| Formula | Symmetry | System | Functional | Remark | Result | expt. |
|---|---|---|---|---|---|---|
| dimagnesium plumbide (Mg₂Pb) | No. 225 | - | vdW-DF2 | - | theoretical band-gap energy 0.0 eV | - |
| antifluorite Na2Se | Fm-3m | - | B3LYP | - | lattice constant a 6.848 Å | a = 6.81 Å (fluorite, X-ray diffraction) |
| 1T-PtS2 | P-3m1 | - | PET-OMAD, harmonic, on a structure that the potential relaxed and DFT didn't | without LO-TO splitting | highest phonon wavenumber at q = 0 (without LO–TO splitting) 322 cm^-1 | PtS2 (P-3m1): highest zone-centre phonon 343 cm⁻¹ (film, Raman) |
| NaB₁₅ | No. 74 | - | r2SCAN | - | E_form -0.1 eV/atom | - |
| Ba₃Tb₂P₄S₁₆ | No. 60 | single point on the r2SCAN geometry | G0W0 from HSE06 | 4f levels left out | theoretical minimum direct band gap 4.35 eV | - |
| rhombohedral bismuth triselenide | No. 166 | - | OFR2 | - | longitudinal elastic wave velocity 2.69 km s⁻¹; shear sound velocity 1.57 km s⁻¹; Debye temperature 162 K | Debye temperature 182 K (0 K) |
| calcium boride (CaB₆) | No. 221 | - | r2SCAN | - | polycrystalline shear modulus G 92.3 GPa; E (polycrystalline average) 231 GPa; Poisson's ratio (polycrystalline average) 0.252; c11 454 GPa; c12 6.0 GPa; c13 6.0 GPa | Young's modulus 451 GPa (298 K) |
| Zn2In2S5 | R3m | - | r2SCAN+D4 | - | E_form -0.8 eV/atom | - |